Computed values

formula	symmetry	system	functional	theoretical E_gap [eV]	measured
tetragonal Al₃PAs₂	I4̄m2	-	evGW0@r2SCAN	2.24	-
orthorhombic InCo₂AsP	Fmm2	-	hybrid DFT (HSE06)	0.00	-
trigonal Sn₃Ge₂Si₇	P3m1	(112̄0) plane strained biaxially by +2%	hybrid DFT (HSE06)	0.50	-
trigonal Ba₂ZnO₃	P3̄m1	-	DD-r2SCANH	4.07	-
trigonal Sn₄S₄SeTe₃	P3m1	-	r2SCAN+D3(BJ)	0.00	-
rock-salt ZnO	Fm-3m	-	LDA+U	2.19	ZnO (phase not stated): band gap = 3.35 eV (bulk literature value)
La2Pd4GaAl3	P-4m2	-3.6% uniaxial strain along [001]	hybrid DFT (HSE06)	0.00	-
triclinic C₁₁H₁₅CuCl₂N₂O₂	P1	-	evGW0@r2SCAN	3.01	-
C2H3AuClN	P21/m	-	GW (G0W0 from r2SCAN)	5.69	-
MgZnO2	Cm	-	hybrid DFT (HSE06)	3.39	MgZnO2 (alloy, P63mc): band gap = 4.5 eV (film)
monoclinic C₅H₈O₃	C2/c	-	r2SCAN+D4	6.82	-
CaMg5As4	P-3m1	-1% biaxial strain in the (0001) plane	DFT (LDA)	0.99	-